| Crystal | Symmetry | System | Method | Result | experiment |
|---|---|---|---|---|---|
| Zr2AsTe | #194 | - | r2SCAN | energy of formation -1.2 eV per atom | - |
| potassium hexachlorotitanate | #14 | no spin | r2SCAN+U+rVV10 | volume 25 Å³ per atom | K2TiCl6 (Fm-3m): volume 26.08 Å³/atom (diffraction) |
| Bi2PdRh2Mg | #65 | - | r2SCAN | energy of formation -0.2 eV per atom | - |
| Cd4Ba9Sb8Te | #26 | - | r2SCAN+rVV10 | lattice thermal conductivity along a at 300 K by the Boltzmann equation in r2SCAN 0.70 W/(m K); lattice thermal conductivity along b at 300 K by the Boltzmann equation in r2SCAN 0.34 W/(m K); lattice thermal conductivity along c at 300 K by the Boltzmann equation in r2SCAN 0.35 W/(m K); free path beyond which half of the heat is carried at 300 K by the Boltzmann equation in r2SCAN 11.1 nm; mean lattice thermal conductivity with one isotope of each element at 300 K by the Boltzmann equation in r2SCAN 0.47 W/(m K); share of the heat-carrying phonons' scattering that is by four-phonon collisions at 300 K by the Boltzmann equation in r2SCAN 18.6 % | - |
| Ti7Cd3C4 | R-3m | - | r2SCAN | density 6.01 g/cm³; energy above competing phases 4 meV/atom; cohesive energy 5.45 eV/atom; states at Fermi level 0.43 per eV per atom | - |
| strontium indium sulfide | #70 | - | HSE06 | energy of formation -1.2 eV per atom | - |
| AlCa2GeO6 | #225 | - | a learned potential, harmonic, on a structure that the potential relaxed and DFT didn't | lowest optical phonon at Γ (negative if imaginary) by a learned potential -89 cm⁻¹; highest phonon at Γ without the LO shift by a learned potential 864 cm⁻¹; lowest phonon among the waves that double the cell (negative if imaginary) by a learned potential -76 cm⁻¹; most imaginary phonon (negative, or 0 if there is none) by a learned potential -89 cm⁻¹; top of the phonon spectrum by a learned potential 864 cm⁻¹ | - |
| (210)-oriented GaRhZrMg surface | #216 | - | r2SCAN | surface energy 1.5 J/m² | - |
| WScMgLiN4 | #7 | - | r2SCAN | net moment 0.0 μB per atom | - |
| SnRhTh | #189 | - | r2SCAN+rVV10 | energy of formation -1.0 eV per atom | - |
| (311)-oriented TiGaAcSrO6 surface | #216 | - | r2SCAN | surface energy 1.4 J/m² | - |
| Ge3O3N2 | #55 | - | r2SCAN | density 5.33 g/cm³; energy above competing phases 87 meV/atom; cohesive energy 4.72 eV/atom | - |
| (10-1)-oriented CdMg5S6 surface | #12 | - | r2SCAN | surface energy 0.5 J/m² | - |
| (012)-oriented silver tungstate surface | #58 | - | r2SCAN | surface energy 0.4 J/m² | - |
| ordered HfTe0.75Se1.25 | #6 | - | Boltzmann transport with scattering in proportion to the density of states (r2SCAN's bands fitted to HSE06's, with spin-orbit coupling) | Seebeck coefficient with 10²⁰ electrons per cm³ at 300 K, with scattering in proportion to the density of states -54 μV/K; Seebeck coefficient with 10²⁰ holes per cm³ at 300 K, with scattering in proportion to the density of states 49 μV/K | - |
| MnNiAl2 | I4/mmm | - | r2SCAN | volume 13 Å³ per atom | - |